{"compound": "Sc2Ni3Rh3B4", "space_group": "Cmmm", "method": "optB88-vdW", "calculated electronic band gap [eV]": 0.00}
{"compound": "BaSrBiBr", "space_group": "R-3m", "method": "hybrid DFT (HSE06)", "calculated electronic band gap [eV]": 2.24}
{"compound": "Cu2HgSiSeS2Te", "space_group": "Cm", "system": "-1.5% uniaxial strain along [100], other dimensions held", "method": "mTASK", "calculated electronic band gap [eV]": 0.71}
{"compound": "vacancy-ordered double perovskite Rb2SnCl6", "system": "+2% uniaxial strain along [001]", "method": "r2SCAN+D3(BJ)", "calculated electronic band gap [eV]": 2.93, "measured": "unstrained Rb2SnCl6 (Fm-3m): optical gap 4.42 eV (powder, diffuse reflectance)"}